With GFN1-xTB (tight binding), we obtain for W2SSe3 (P3m1) (-3.6% biaxial strain in the (0001) plane, other dimensions held) an electron effective mass of 0.42 m_0. With PET-OMAD-S (machine-learned potential), we obtain for GeSi2 (Imm2) (at 0.5 GPa) a frequency of the lowest Γ-point optical mode (negative values denote imaginary frequencies) of 95.69 cm^-1. Calculations on Ba2TiTaO6 (P4/mmm) (+3.38% shear strain between [100] and [001]) with LDA yield a density of states within about 0.2 eV of the Fermi energy of 0.228 states/eV per atom. With vdW-DF2, we obtain for ZrTi7Si8 (Pmmm) a density of states within about 0.4 eV of the Fermi energy of 0.670 states/eV per atom. With PBE, we obtain for Ga4P3As (P-4m2) (remark: without LO-TO splitting) a maximum zone-center phonon frequency (no LO-TO splitting) of 362 cm^-1. Calculations on FeSe (Cmme) (+0.5% biaxial strain in the (001) plane) with rev-vdW-DF2 yield a density of states within about 0.4 eV of the Fermi energy of 0.657 states/eV per atom, a largest on-site spin moment of 1.384 μB, a strain energy Es of 0.296 meV atom⁻¹ and an average in-plane normal stress (+ tensile, − compressive) of 0.542 GPa. Calculations on SrTiO3 (P4mm) (at 20 GPa) with LDA yield a theoretical smallest direct gap of 2.206 eV. Experimentally, SrTiO3 (cubic perovskite, Pm-3m) at ambient pressure has a smallest direct gap of 3.77 eV (single crystal, 300 K, spectroscopic ellipsometry). Calculations on B2NP (P3m1) with GFN1-xTB (tight binding) yield a bulk elastic modulus of 218 GPa. Calculations on Sr2BiTaO6 (Pmm2) with rev-vdW-DF2 yield a calculated density of 6.519 g/cm³, an average nearest-neighbour interatomic distance of 2.103 Å, a lattice constant a of 3.984 Å, a unit-cell parameter b of 7.763 Å, a unit cell dimension c of 5.444 Å and a mean distance d_avg of the 6 nearest atoms from the Sr site of 2.697 Å. Calculations on LaFe2P2 (I4/mmm) with PET-MAD-S 1.6 (machine-learned potential) yield an atomic volume of 16 Å^3/atom. Calculations on MgSeO4 (Cmcm) with HSE06 yield a theoretical smallest direct gap of 5.275 eV. Calculations on zinc-blende GaAs (F-43m) (+2% uniaxial strain along [110]) with PBE yield a frequency of the lowest Γ-point optical mode (negative values denote imaginary frequencies) of 249.2 cm^-1. Calculations on InAl3N4 (Cm) (under uniaxial strain of +1.5% in the [010] direction) with PBEsol (remark: doubtful) yield a reciprocal of the direction-averaged inverse hole effective mass of 1.342 m_0. With PBE, we obtain for Al4PN3 (P-43m) an atomic volume of 13 Å^3/atom. With PBEsol, we obtain for vanadium dioxide(B) (C2/m) (under +5.4% shear between [010] and [001]) an average nearest-neighbour interatomic distance of 1.803 Å, a shortest center-to-vertex distance in the O coordination polyhedron of 1.702 Å and a maximum first-shell bond length around oxygen of 2.234 Å. Calculations on Ta2NbN3 (P-62m) with r2SCAN yield a lattice constant a of 5.213 Å, a unit cell dimension c of 2.909 Å, a calculated density of 12.05 g/cm³ and an average nearest-neighbour interatomic distance of 2.092 Å. Calculations on SrCa3O4 (C2/m) with PBE+D3(BJ) (remark: doubtful: it includes the strain energy of another functional's geometry) yield a formation energy per atom of -3.0 eV/atom. With optB88-vdW, we obtain for Pb2HfTiO6 (I4mm) (at 5 gigapascals) a theoretical smallest direct gap of 2.540 eV. Calculations on Au2O (Pn-3m) with r2SCAN yield an atomic volume of 18 Å^3/atom. With PET-OMat-S (machine-learned potential), we obtain for Mn3Sn (P63/mmc) (+1.6% biaxial strain in (0001), no Poisson relaxation) a strain energy Es of 6.666 meV atom⁻¹ and an average in-plane normal stress (+ tensile, − compressive) of 4.665 GPa. With r2SCAN, we obtain for CoCu2Sn (P-6m2) (remark: not the ground state; doubtful: the run may have ended in a false, metastable or unconverged electronic or spin state) a calculated density of 7.767 g/cm³, an average nearest-neighbour interatomic distance of 2.445 Å, a lattice constant a of 3.957 Å, a unit cell dimension c of 4.804 Å and a mean distance d_avg of the 6 nearest atoms from the Co site of 2.560 Å. Calculations on SnGeO4 (Cmmm) with PBEsol yield an atomic volume of 11 Å^3/atom. Calculations on InBeN (P21/c) with vdW-DF2 yield a density of states within about 0.4 eV of the Fermi energy of 0.086 states/eV per atom. With PBE, we obtain for Hf2TiTaO8 (P2/m) a mean distance d_avg of the 6 nearest atoms from the Ta site of 2.042 Å. With PET-MAD-S 1.6 (machine-learned potential), we obtain for cubic niobium monocarbide a Voigt–Reuss–Hill shear modulus of 104.5 GPa, an aggregate Young's modulus Y (VRH) of 269.5 GPa, an elastic constant C11 of 495.4 GPa, an elastic constant C12 of 71.96 GPa, an elastic constant C44 of 62.39 GPa and a VRH Poisson's ratio of 0.289. Experimentally, NbC (Fm-3m) has a shear modulus of 167 GPa (average shear modulus), a Young's modulus of 580 GPa, a C11 of 620 GPa (rock salt, single crystal), a C12 of 200 GPa (rock salt, single crystal), a C44 of 150 GPa (rock salt, single crystal) and a Poisson's ratio of 0.21 (fcc). With r2SCAN, we obtain for beta-silicon nitride an atomic volume of 10 Å^3/atom. Measurements on it find a volume of 10.40 Å³/atom (295 K, diffraction). With PBE, we obtain for MnSbO3 (C2/c) (NSP calculation) a lattice constant a of 9.330 Å, a unit-cell parameter b of 5.411 Å, a unit cell dimension c of 9.599 Å, a calculated density of 6.541 g/cm³ and an average nearest-neighbour interatomic distance of 1.991 Å. Calculations on rutile SnO2 (P42/mnm) (+3% uniaxial strain along [001]) with SevenNet-0 (machine-learned potential) yield an atomic volume of 13 Å^3/atom. In the lab, unstrained SnO2 (P42/mnm) shows a volume of 11.92 Å³/atom (diffraction). Calculations on rock-salt YbSe (Fm-3m) (+2% biaxial strain in the (001) plane) with PET-OMat-S+D3(BJ) (machine-learned potential) yield a strain energy Es of 12.56 meV atom⁻¹ and an average in-plane normal stress (+ tensile, − compressive) of 4.356 GPa. Calculations on WNbSi2 (Immm) with PET-OMat-S (machine-learned potential) yield a formation energy per atom of 0.0 eV/atom. Calculations on W2CuAl5 (P4/mmm) (under uniaxial strain of +1.6% in the [100] direction) with PBE yield an atomic volume of 15 Å^3/atom. With HSEsol, we obtain for wurtzite magnesium oxide (under +5.4% shear between [1-100] and [0001]) a theoretical smallest direct gap of 4.846 eV. Experiment gives unstrained MgO (rock salt, Fm-3m) a band gap of 7.83 eV.